Calculated properties

At the vdW-DF-cx level, Cu2InSeS2 [#9] (remark: doubtful: it includes the strain energy of another functional's geometry) shows an energy of formation of -0.38 eV per atom. According to PBEsol, BaCu3InS4 [#40] has a volume of 20.5 Å³ per atom. According to PBEsol, Cd7STe6 [#160] (-0.5% biaxial strain in the (0001) plane) has a volume of 32.6 Å³ per atom. At the r²SCAN level, Pd4Ni [#166] (spins alternating (0001) planes) shows a calculated band gap of 0.00 eV. According to LDA, KBa2O6Br [#225] (remark: without LO-TO splitting) has a top optical phonon of 679 cm⁻¹. According to PET-OMat-S (machine-learned potential), C3Si7 [#8] has a shear modulus (Hill average) of 91.72 GPa, a Young's modulus (Hill average) of 224.1 GPa, a Poisson's ratio (Hill average) of 0.222, a Vickers hardness (empirical estimate) of 13.85 GPa, a longitudinal speed of sound in a polycrystal of 9.552 km/s and a transverse speed of sound in a polycrystal of 5.713 km/s. According to HSE06, tetragonal strontium molybdate (at 4 GPa) has a mean electron mass of 2.30 electron masses. According to GFN1-xTB (tight binding), SnMo3SSe7 [#156] (remark: doubtful: it relaxed to a cell whose proportions differ from the given one's by over 8%; without LO-TO splitting) has a top optical phonon of 351 cm⁻¹. At the PBEsol level, Hf2Ge [#140] (-0.8% biaxial strain in the (110) plane) shows a density of states within about 0.2 eV of the Fermi level of 0.406 states/eV per atom, an energy relative to the unstrained cell of 2.234 meV/atom and a mean in-plane stress, positive in tension of -2.383 GPa. According to r²SCAN, Lu3As2Se [P-3m1] has a density of states within about 0.2 eV of the Fermi level of 0.226 states/eV per atom. At the PBEsol level, HfSn2SiO8 [Pmmn] shows an onset of strong absorption (10 per μm) of 4.230 eV, a reflectance at 589 nm of 13.70 %, a refractive index at 589 nm of 2.176, an extinction coefficient at 589 nm of 0.002, a refractive index at 193 nm of 2.423 and an extinction coefficient at 193 nm of 0.916. According to PBEsol, BaGa2B2Se7 [#155] has an energy of formation of -0.45 eV per atom. According to r²SCAN, HfZrSi2 [P4/mmm] (+3% uniaxial strain along [100]) has a volume of 19.5 Å³ per atom. According to LDA, Cr2HfZr2S8 [C2/m] has a volume of 18.2 Å³ per atom. At the r2SCAN+D3(BJ) level, 2H-niobium disulfide [#194] shows a density of states within about 0.2 eV of the Fermi level of 0.892 states/eV per atom, a shear modulus (Hill average) of 24.94 GPa, a Young's modulus (Hill average) of 64.75 GPa, an energy relative to the R3m structure of 2.14 meV/atom and a Poisson's ratio (Hill average) of 0.298. At the SCAN level, MgCd4Zn3S8 [P3m1] (remark: doubtful: it includes the strain energy of another functional's geometry) shows an energy of formation of -0.92 eV per atom. According to MACE-MPA-0 (machine-learned potential), Fe3Co5 [#47] has a bulk modulus of 204 GPa. According to HSE06, Ag6Ge2O7 [P21] (+1% uniaxial strain along [001]) has a lattice constant a of 5.480 Å, a lattice constant b of 9.927 Å, a lattice constant c of 16.67 Å, a density of 6.623 g/cm³, a mean distance to the nearest neighbour of 1.935 Å and a shortest distance from Ge to its first shell of neighbours of 1.733 Å. In the lab, Ag6Ge2O7 (P21) shows a = 5.371, b = 9.983, c = 16.225 Å (crystal structure determination, on the paper's own axes). At the HSE06 level, Ba2SrUO6 [Fm-3m] shows a calculated smallest direct gap of 4.295 eV and a hole mass (harmonic mean over directions) of 1.525 m_e. At the SevenNet-l3i5 (machine-learned potential) level, Sr3Lu2O5Te [#123] shows a bulk modulus of 79 GPa. According to PBEsol, K2SI3Br3 [#42] has a mean electron mass of 0.22 electron masses. At the HSE06 level, BaPdS2 [#63] (-3% biaxial strain in the (001) plane) shows a calculated band gap of 1.69 eV. According to PBEsol, ordered ZrSi1.25Ge0.75 [#8] has a volume of 16.8 Å³ per atom. At the r²SCAN level, Y4PdPtN4 [Cmmm] shows a density of states within about 0.2 eV of the Fermi level of 0.041 states/eV per atom. At the MACE-MPA-0 (machine-learned potential) level, rocksaline MgWN2 (+2% biaxial strain in the (0001) plane) shows a volume of 10.3 Å³ per atom. At the PBEsol level, FeTi2Te4 [#12] shows a volume of 21.1 Å³ per atom. At the r²SCAN level, Pt2In [#194] (at 5 GPa) shows a volume of 16.5 Å³ per atom. According to HSE06, Cu3AsSeS3 [#40] (remark: doubtful: it includes the strain energy of another functional's geometry) has an energy of formation of -0.26 eV per atom. At the MACE-MPA-0 (machine-learned potential) level, HfV2C2 [Immm] shows a volume of 12.0 Å³ per atom. At the HSE06 level, CsGaSe3 [#9] (+4.5% shear strain between [100] and [010]) shows a calculated smallest direct gap of 2.899 eV, an energy relative to the unstrained cell of 1.310 meV/atom and a shear stress of 0.295 GPa. When unstrained CsGaSe3 (monoclinic, one-dimensional chains with diselenide units, P21/c) is measured, the band gap is 2.17 eV (powder, UV/vis diffuse reflectance). At the PBEsol level, Sr2SO [#51] shows a volume of 21.3 Å³ per atom. At the SevenNet-l3i5 (machine-learned potential) level, Sn5S3SeTe [R3m] shows a lowest optical phonon at the zone centre (negative if imaginary) of 31.41 cm⁻¹.